ScIn3Al2N6 (space group P3m1) | PBEsol | unit-cell parameter a 3.380 Å | cell length c 16.40 Å
clausthalite (PbSe), (001) surface plane, 18.6 Å film | PBEsol (remark: doubtful: it includes the strain energy of another functional's geometry) | surface energy 0.2 J/m2
ThCr2Si2-type BaRh2As2 | r2SCAN | N(E) within ~0.2 eV of E_F 0.671 states/eV per atom
Zn6Te5Se (space group P31m), neutral Te monovacancy (V_Te) (site 1 of 2), 36-atom cell | PBEsol | calculated largest E_g near the Fermi energy 0.981 eV | calculated HOMO-LUMO energy gap ΔE_HL 0.981 eV
ordered Ta0.2Nb0.8N (space group Amm2), F substituting for N (F_N) (site 3 of 5), 20% F | SCAN | N(E) within ~0.4 eV of E_F 0.278 states/eV per atom
Ti4GaAl3 (space group Pmmm), Nb substituting for Ti, 1 in 16 | r2SCAN | substitution energy 0.1 eV
ordered PbS0.5Se0.5 (11-20) (space group R-3m), 8.6 Å film | r2SCAN | ionization energy 4.8 eV
3R-WS2 (space group R3m), two-dimensional crystal, 1 layer | LDA (VWN) | calculated energy band gap 1.9 eV [experiment: WS2 (R3m): optical gap 2.0 eV (nanostructure, 1 layer, 295 K, photoluminescence)]
PdPtSe2S2 (space group P-1), sheet, 1 layer | HSE06@PBE | calculated energy band gap 2.1 eV
Lu2Pd2In, thin film exposing the (100) face, about 8 Å thick (on the ordered crystal's own axes), with La for the outermost Lu | LDA (remark: doubtful) | N(E) within ~0.2 eV of E_F 0.714 states/eV per atom
GaAlNP (11-20) (space group P3m1), 5.2 Å film | WC (remark: doubtful: it includes the strain energy of another functional's geometry) | surface energy 0.8 J/m2
3R-MoSe2 (space group R3m), As substituting for Se (site 1 of 2), under -0.75% of biaxial strain in the (0001) plane, 1 in 24 | PET-OMat-S+D3(BJ) (machine-learned potential) | substitution energy 1.1 eV
GeSiO4 (space group Cmmm), (010) surface, 12.4 Å film | LDA | calculated E_g^dir 2.049 eV
ordered AlP0.5As0.5 (11-20) (space group P3m1), 6.0 Å film | PBE | ionization energy 5.6 eV
TiP-type ZrAs, neutral As monovacancy (V_As) (site 2 of 2), 32-atom cell | LDA | N(E) within ~0.4 eV of E_F 0.426 states/eV per atom
SnGeSi6O16 (space group C2/m) | r2SCAN (remark: doubtful: it includes the strain energy of another functional's geometry) | energy relative to the composition-weighted average of GeSi3O8 and SnSi3O8 in their P2/m forms 5.993 meV per atom
Li2ZnGeO4 (space group C2/m) | HSE06@PBE | calculated energy band gap 4.5 eV
SnSi2Ge3 (space group P3m1), neutral Ge monovacancy (V_Ge) (next to 4 Si), 24-atom cell, from the pure elements | PET-OMat-S (machine-learned potential) | E_form 2.5 eV
Si4C3Ge (space group I-42m), B substituting for C (B_C) (site 1 of 2), 1 in 12 | PET-OMat-S (machine-learned potential) | substitution energy 0.2 eV
Bi2Sb2SeTe5 (space group Pm), sheet, 1 layer | SevenNet-l3i5+D3(BJ) (machine-learned potential) | heat of formation -0.1 eV/atom
La5Y3O8H8 (space group P-4m2) | PBE0@PBE | calculated energy band gap 4.3 eV
NbMoS4 (space group Cm), two-dimensional crystal, 2 layers | PBE+D3(BJ) | work function 6.0 eV
CsK3F4 (space group Pm-3m) | PET-MAD-S 1.6+D3(BJ) (machine-learned potential) | mean atomic volume 21 Å³/atom
wurtzite AlSb (space group P63mc) | HSE06@PBE | calculated E_g^dir 1.580 eV [experiment: AlSb (zincblende, F-43m): smallest direct gap 2.3 eV (295 K, critical point E0, electroreflectance)]
Sn3SiGeC3 (space group R3m) | PBE | mean atomic volume 17 Å³/atom
L21 NbRu2Al (110), 6.6 Å film | PBE | surface energy 2.5 J/m2
Sc3GaN4 (space group P4/mmm), neutral N vacancy (next to 4 Ga and 2 Sc), 32-atom cell | r2SCAN | average outward movement of the atoms coordinating the defect site 0.039 Å | largest displacement magnitude among host-lattice atoms 0.535 Å
KSnAs (10-10) (space group P63mc), 7.1 Å film | PBEsol | surface energy 0.6 J/m2
ordered Sc0.8In0.2N (110) (space group I4/mmm), 9.1 Å film | r2SCAN | conduction band minimum below the vacuum level 2.7 eV
SrZn2Sb2 (10-11) (space group P-3m1), 13.8 Å film | r²SCAN+D4 | ionization energy 4.3 eV
Si3CSn2 (010) (space group Imm2), 17.7 Å film | rSCAN (remark: doubtful: it includes the strain energy of another functional's geometry) | surface energy 1.2 J/m2
CrFeSb2 (10-10) (space group P-3m1), 10.2 Å film | PBEsol | magnetic moment 1.0 μB per atom